Ge₃N₈Si₂Zr in Pm, no. 6 | MACE-MPA-0 (machine-learned potential) (remark: without LO-TO splitting) | highest phonon wavenumber at q = 0 (without LO–TO splitting): 814 cm-1
AlFe₂Mo in Fm3̄m, no. 225, on the lattice of CrFe2Al | PBEsol | elastic Debye temperature θD: 524.3 K
CuPt-ordered In₀.₅Ga₀.₅Sb | MACE-MPA-0+D3(BJ) (machine-learned potential) | cell volume per atom: 31.7 Å3/atom
Hf₂O₈TiZr in Cm, no. 8, -3% biaxial strain in the (010) plane | GLLB-SC | me*: 1.33 m_e
MgZnTe2 in P3m1, -1.6% biaxial strain in the (0001) plane | PBEsol | elastic strain energy: 4.045 meV atom⁻¹ | ⟨σ∥⟩ (tension positive): -1.300 GPa
CaMgSc4Se8 in F-43m | PET-OMat-S (machine-learned potential) (remark: without LO-TO splitting) | highest phonon wavenumber at q = 0 (without LO–TO splitting): 276 cm-1
AlBN2 in P-4m2, +1.2% shear strain between [100] and [001] | PBEsol (remark: without LO-TO splitting) | highest phonon wavenumber at q = 0 (without LO–TO splitting): 940 cm-1
Cd₃Mg₄O₇ in Imm2, no. 44, +1% uniaxial strain along [010], other dimensions held | LDA | me*: 0.22 m_e
TiRhAl2 in Pmc21 | PBEsol | ΔEf: -0.60 eV/atom
potassium bromide in Fm3̄m, no. 225, on the lattice of KCl | PBEsol | mean clamped-ion dielectric constant: 2.810 | directionally averaged long-wavelength refractive index: 1.676 | ne − no: 0.000; vs measured: unstrained KBr (phase not stated): electronic permittivity 2.3 (mid-infrared, as embedding medium), refractive index 1.56 (wavelength not stated; infrared window material)
HgMg₂O₄Zn in P4/mmm, no. 123 | MACE-MPA-0 (machine-learned potential) | Hill-averaged shear modulus GH: 47.35 GPa | modulus of elasticity (Hill average): 127.3 GPa | elastic tensor component C11: 175.4 GPa | elastic tensor component C12: 118.1 GPa | elastic tensor component C13: 115.7 GPa | elastic tensor component C33: 173.3 GPa
LaYAl2Se6 in R32 | vdW-DF-cx | cell volume per atom: 23.3 Å3/atom
Ga3AsSb2 in P3m1 | HSE06 | calculated energy band gap: 0.00 eV
Cl₈Hf₃Na₂ in R3m, no. 160, +3% biaxial strain in the (11-20) plane | MACE-MPA-0 (machine-learned potential) | elastic strain energy: 7.256 meV atom⁻¹ | ⟨σ∥⟩ (tension positive): 1.472 GPa
BCl₄InS in F4̄3m, no. 216 | PET-MAD-S 1.6 (machine-learned potential) | ΔEf: -0.37 eV/atom
In₂N₇Sc₃Y₂ in Imm2, no. 44 | PET-MAD-S 1.6+D3(BJ) (machine-learned potential) | Hill-averaged shear modulus GH: 118.2 GPa | modulus of elasticity (Hill average): 291.8 GPa | νH: 0.234 | isotropic aggregate VP: 7.500 km s⁻¹ | transverse sound velocity vt of the polycrystalline aggregate: 4.418 km s⁻¹ | elastic Debye temperature θD: 627.4 K
Al₂As₃Ga in I4̄m2, no. 119, +2% biaxial strain in the (001) plane | PBE (remark: doubtful) | mean clamped-ion dielectric constant: 11.49
sinoite (disilicon dinitride oxide), -2% biaxial strain in the (001) plane | PBEsol | elastic strain energy: 9.482 meV atom⁻¹ | ⟨σ∥⟩ (tension positive): -5.908 GPa
ordered Ta₀.₅Nb₀.₅C in P6̄m2, no. 187 | PBEsol | ΔEf: -0.44 eV/atom
barium monogermanide in Cmcm, no. 63 | PBEsol | cell volume per atom: 31.9 Å3/atom; vs measured: volume 32.45 Å³/atom (diffraction)
ordered In₀.₅Al₀.₅N in P3m1, no. 156 | PBE+D3(BJ) | cell volume per atom: 13.1 Å3/atom
Co₃PtS₂Si in R3̄m, no. 166, at 15 GPa | RPBE | density of states within about 0.2 eV of the Fermi energy: 0.878 states/eV per atom | spin polarization ratio near the Fermi energy: 10.96 % | maximum local spin moment: 0.433 μB
CdPb₃S₂Te₂ in P4/mmm, no. 123 | PBE | cell volume per atom: 30.0 Å3/atom
O₆Pb₂RuTa in Fm3̄m, no. 225, -1% biaxial strain in the (111) plane | PBE | net magnetization: 0.10 μB/atom
CoPt2Ni in Cmmm | PBEsol (remark: not the ground state) | density of states within about 0.4 eV of the Fermi energy: 1.562 states/eV per atom | maximum local spin moment: 1.802 μB
Ag₅Ba₂LaS₆ in C2/m, no. 12, -1.2% biaxial strain in the (001) plane | CHGNet 0.3.0 (machine-learned potential) | cell volume per atom: 24.3 Å3/atom; vs measured: unstrained Ag5Ba2LaS6 (C2/m): volume 23.47 Å³/atom (diffraction)
InS in P-6m2 | HSE06@PBE | calculated energy band gap: 1.46 eV; vs measured: InS (orthorhombic, Pnnm): band gap 1.9 eV
Zn2SeTe in P3m1 | revPBE | me*: 0.09 m_e
ordered MoS₁.₅Se₀.₅ in P2₁/m, no. 11, +1% uniaxial strain along [010] | GFN1-xTB (tight binding) (remark: doubtful: it relaxed to a cell whose proportions differ from the given one's by over 8%) | me*: 0.84 m_e
Li2FeP2S6 in P312, +0.5% biaxial strain in the (0001) plane | PBEsol | maximum local spin moment: 3.227 μB | elastic strain energy: 0.322 meV atom⁻¹ | ⟨σ∥⟩ (tension positive): 0.674 GPa
O₆SnSr₂Ti in P4/mmm, no. 123, at 2.5 GPa | MACE-MPA-0 (machine-learned potential) | cell volume per atom: 12.8 Å3/atom
C₂N₃Nb₄V in P6̄m2, no. 187 | PBEsol | unit-cell parameter a: 2.937 Å | c-axis lattice parameter: 14.00 Å | ρ_calc: 7.757 g cm⁻³ | ⟨dNN⟩: 2.180 Å | minimum distance from C to its nearest neighbors: 2.135 Å | maximum first-shell C–neighbour separation r_max: 2.204 Å